First-principles data

KBa₂BiO₅ (potassium barium bismuth oxide) [Immm, no. 71], under biaxial strain of -3% in the (010) plane; DFT (PBEsol) (remark: without LO-TO splitting); highest phonon wavenumber at q = 0 (without LO–TO splitting) 652 cm-1
Hg₃GeO₄ [P1, no. 1]; optPBE-vdW; volume 19.0 Å3/atom
SnPb₃F₄Br₄ [Cm, no. 8], uniaxial [010] strain of +1.6%; optB88-vdW (remark: doubtful: the cells may differ in a second way, such as a distortion that only some of them made, so their differences needn't come from the stated change); E_strained − E_unstrained 1.640 meV/atom; uniaxial normal stress (compression negative) 0.660 GPa
TlBiF₆ (thallium bismuth fluoride) [R3̄m, no. 166]; HSE06 hybrid DFT; calculated direct gap Eg,dir 3.341 eV
ZnCd₃S₄ (zinc cadmium sulfide) [I4̄2m, no. 121]; DFT-LDA; calculated bandgap energy 0.99 eV
BiInS₃ (bismuth indium sulfide) [Cmc2₁, no. 36]; DFT-LDA; volume 25.5 Å3/atom
beta-selenious anhydride, under biaxial strain of -1.6% in the (001) plane; r2SCAN+D3(BJ); calculated bandgap energy 4.25 eV
BaAu₂BP [I4mm, no. 107]; vdW-DF (remark: doubtful: it relaxed to a cell whose proportions differ from the given one's by over 8%); mean density of states in a window of roughly ±0.2 eV centred on EF 0.319 states/eV per atom
AsP₇S₁₂ [P1, no. 1]; r2SCAN+D3(BJ); enthalpy of formation -0.25 eV/atom
intermetallic Cu₂Sn [P3̄m1, no. 164], fixed Cu₂Al cell; r2SCAN+SOC; mean density of states in a window of roughly ±0.2 eV centred on EF 0.279 states/eV per atom
MgPSe [Pmn2₁, no. 31]; r2SCAN meta-GGA; mean density of states in a window of roughly ±0.2 eV centred on EF 0.338 states/eV per atom; ħω_p (directional average) 3.311 eV; (ρλ)_avg over directions 26.82 10⁻¹⁶ Ω m²
rhombohedral lanthanum aluminium oxide, uniaxial [11̄00] strain of +2.4%; HSE06 hybrid DFT; calculated direct gap Eg,dir 5.002 eV; vs experiment: unstrained LaAlO3 (R-3c): band gap = 5.6 eV (single crystal, optical measurement)
Zr₃SiSe [Cmcm, no. 63], under biaxial strain of +1.6% in the (001) plane; r2SCAN meta-GGA; lattice parameter a 3.727 angstrom; lattice parameter b 12.64 angstrom; c-axis length 8.982 angstrom; density 5.975 g/cc; average nearest-neighbor distance 2.654 angstrom; d_min(Zr–first shell) 2.531 angstrom
Sc₄P₃S [Cmmm, no. 65]; HSE06 hybrid DFT; enthalpy of formation -1.85 eV/atom
Ti2TaCN2 [Imm2]; PET-OMAD-S (machine-learned potential); enthalpy of formation -1.49 eV/atom
Li4ZnN2 [R-3m]; r2SCAN meta-GGA; harmonic average of the effective mass of holes over crystal directions 1.199 m₀